DFT results

compound & symmetry & system & measured & functional & cell volume per atom [Å3/atom] \\
\hline
Y$_3$Pd$_2$Al$_7$ & R$\bar{3}$m & +2% uniaxial strain along [0001] & - & DFT (PBEsol) & 18.7 \\
Sr$_4$GaSi$_3$ & Pmm2 & +0.5% uniaxial strain along [001] & - & PET-MAD-S 1.6 (machine-learned potential) & 28.6 \\
SrPd$_2$SnP & I4mm & -2.4% biaxial strain in the (001) plane & - & DFT (PBEsol) & 19.7 \\
CoNi$_5$ & P4/mmm & +1.5% biaxial strain in the (001) plane & - & DFT (PBEsol) & 10.5 \\
K$_2$ScTlCl$_6$ & R3 & R3 order with 30% unlike pairs & - & PET-OMat-S (machine-learned potential) & 32.6 \\
MnGa$_2$SbO$_8$ & Cmmm & at 10 GPa & - & DFT (PBEsol) & 9.7 \\
CH4N2Te & P21212 & at 0.5 GPa & - & DFT-LDA & 12.0 \\
CoPtCu$_5$ & Cm & - & - & EAM (force field) & 11.7 \\
Pt4Ni4Ga & I4/mmm & - & - & HSE06 hybrid DFT & 13.4 \\
Nb$_4$Ga$_3$ & P6/mmm & +1% uniaxial strain along [1-100] & - & DFT-LDA & 15.8 \\
cobalt & P4$_1$32 & -1.5% biaxial strain in the (110) plane & unstrained Co (Fm-3m): volume 11.13 Å³/atom (diffraction) & r2SCAN meta-GGA & 10.7 \\
Cs2LiMnH6 & P-3m1 & - & - & DFT-LDA & 14.8 \\
HfTi$_3$O$_8$ & Cm & - & - & DFT (PBEsol) & 12.1 \\
NaAg3HfTe4 & P-43m & - & - & r2SCAN meta-GGA & 32.5 \\
MnNiAg$_6$ & I4/mmm & at 12 GPa & - & DFT (PBEsol) & 14.5 \\
K$_2$SrCdSb$_2$ & P$\bar{4}$m2 & - & - & DFT (PBEsol) & 35.6 \\
Sn$_2$TiSSe$_5$ & P3m1 & - & - & r2SCAN+rVV10 & 24.6 \\
Al$_2$SSe$_2$ & I4$_1$md & - & - & r2SCAN meta-GGA & 27.3 \\
In$_3$GaTeSe$_3$ & R3m & -1.6% uniaxial strain along [11-20] & - & rev-vdW-DF2 & 29.8 \\
Mg$_2$STe & Cm & - & - & r2SCAN meta-GGA & 27.8 \\
Sc$_5$BiTe$_4$ & Immm & - & - & PET-MAD-S 1.6 (machine-learned potential) & 25.8 \\
LuPdAl & Pnma & - & - & r2SCAN meta-GGA & 18.9 \\
HfFeNiSi$_2$ & Cccm & - & - & DFT-LDA & 12.9 \\
trigonal barium disilicide & - & -0.8% uniaxial strain along [11-20] & unstrained BaSi2 (P-3m1): volume 25.20 Å³/atom (diffraction) & SevenNet-l3i5 (machine-learned potential) & 25.8 \\